DFT results

[PET-OMat-S (machine-learned potential)] titanium cobalt germanide TiCoGe (space group P-62m, #189), +3.6% biaxial strain in the (0001) plane, other dimensions held (remark: without LO-TO splitting): ω_max(Γ) = 264 cm-1
[LDA] r-BN, +2% biaxial strain in the (0001) plane (remark: without LO-TO splitting): ω_max(Γ) = 1305 cm-1; vs observed: unstrained BN (rhombohedral, ABC stacking, R3m): highest zone-centre phonon 1366 cm⁻¹ (powder, Raman spectroscopy)
[r²SCAN] TaVIn intermetallic (space group Imma, #74) (remark: without LO-TO splitting): ω_max(Γ) = 381 cm-1
[PBEsol] Rb3GaP2O8 (space group C2/m, #12) (remark: without LO-TO splitting): ω_max(Γ) = 1089 cm-1
[PET-MAD-S 1.6 (machine-learned potential)] HfNbP (space group P-62m) (remark: without LO-TO splitting): ω_max(Γ) = 394 cm-1
[HSE06] Ga2N (space group R-3m) (remark: without LO-TO splitting): ω_max(Γ) = 379 cm-1
[PBEsol] potassium lithium zinc telluride KLiZnTe2 (space group P3m1, #156) (remark: without LO-TO splitting): ω_max(Γ) = 339 cm-1
[r²SCAN] HfPt2Cu intermetallic (space group P4/mmm, #123) (remark: without LO-TO splitting): ω_max(Γ) = 176 cm-1
[PBEsol] Hf2PdAg (space group Fm-3m) (remark: without LO-TO splitting): ω_max(Γ) = 132 cm-1
[PET-OMat-S (machine-learned potential)] yttrium rhodium antimonide Y2Rh2Sb (space group Immm, #71) (remark: without LO-TO splitting): ω_max(Γ) = 186 cm-1
[SevenNet-0 (machine-learned potential)] MgCdZn2O4 (space group P-42m) (remark: without LO-TO splitting): ω_max(Γ) = 493 cm-1
[r²SCAN] InAl3P2Sb2 (space group R3m), +0.5% biaxial strain in the (0001) plane (remark: without LO-TO splitting): ω_max(Γ) = 431 cm-1
[PBEsol] cadmium mercury zinc selenide CdHg3Zn2Se6 (space group P3m1, #156) (remark: without LO-TO splitting): ω_max(Γ) = 220 cm-1
[vdW-DF3-opt2] Au2ZnSiTe4 (space group I-42m, #121) (remark: without LO-TO splitting): ω_max(Γ) = 317 cm-1
[PET-OMat-S (machine-learned potential)] palladium gold germanide Pd4Au4Ge (space group I4/mmm, #139) (remark: without LO-TO splitting): ω_max(Γ) = 170 cm-1
[PET-OMat-S (machine-learned potential)] LaLiBi2 intermetallic (space group P4/nmm, #129), on the lattice of LaPdBi2 (remark: without LO-TO splitting): ω_max(Γ) = 361 cm-1
[r²SCAN] Ti4IrCu3 intermetallic (space group P4mm, #99) (remark: without LO-TO splitting): ω_max(Γ) = 305 cm-1
[WC] Mg2Zr2Zn intermetallic (space group I4/mmm, #139) (remark: without LO-TO splitting): ω_max(Γ) = 269 cm-1
[PET-OMat-S (machine-learned potential)] ordered NaGaSe1.5Te0.5 (space group C2, #5), on the lattice of Ag2Ga2Se3Te (remark: without LO-TO splitting): ω_max(Γ) = 241 cm-1
[SevenNet-0 (machine-learned potential)] hcp Au (space group P6_3/mmc, #194) (remark: without LO-TO splitting): ω_max(Γ) = 110 cm-1
[PBEsol] MgBeSn2P2As2 (space group P1, #1) (remark: without LO-TO splitting): ω_max(Γ) = 543 cm-1
[PBEsol] TiPtAl intermetallic (space group P6_3/mmc, #194), +2.4% uniaxial strain along [11-20], other dimensions held (remark: without LO-TO splitting): ω_max(Γ) = 330 cm-1
[r²SCAN] MgHfPtZn intermetallic (space group F-43m, #216), +1.5% biaxial strain in the (001) plane, other dimensions held (remark: without LO-TO splitting): ω_max(Γ) = 262 cm-1
[PBEsol] gold nickel oxide AuNiO2 (space group P6_3/mmc, #194), on the lattice of AuRhO2 (remark: without LO-TO splitting): ω_max(Γ) = 516 cm-1
[PBEsol] In3PAs2 (space group Pmm2) (remark: without LO-TO splitting): ω_max(Γ) = 315 cm-1
[PBEsol] L12 CrPt3 (space group Pm-3m) (remark: without LO-TO splitting): ω_max(Γ) = 207 cm-1
[HSE06] AuSbAs (space group P3m1, #156) (remark: without LO-TO splitting): ω_max(Γ) = 135 cm-1
[HSE06] YCu2Al3 (space group P6/mmm) (remark: without LO-TO splitting): ω_max(Γ) = 459 cm-1
[SevenNet-0 (machine-learned potential)] AgCuF6 (space group R-3), +2.4% biaxial strain in the (11-20) plane, other dimensions held (remark: without LO-TO splitting): ω_max(Γ) = 403 cm-1
[r²SCAN] KSrBi intermetallic (space group F-43m, #216) (remark: without LO-TO splitting): ω_max(Γ) = 125 cm-1
[r²SCAN+rVV10] PdSnSeS2 (space group C2/m) (remark: without LO-TO splitting): ω_max(Γ) = 373 cm-1
[PET-MAD-S 1.6 (machine-learned potential)] YPdCd4 (space group F-43m) (remark: without LO-TO splitting): ω_max(Γ) = 242 cm-1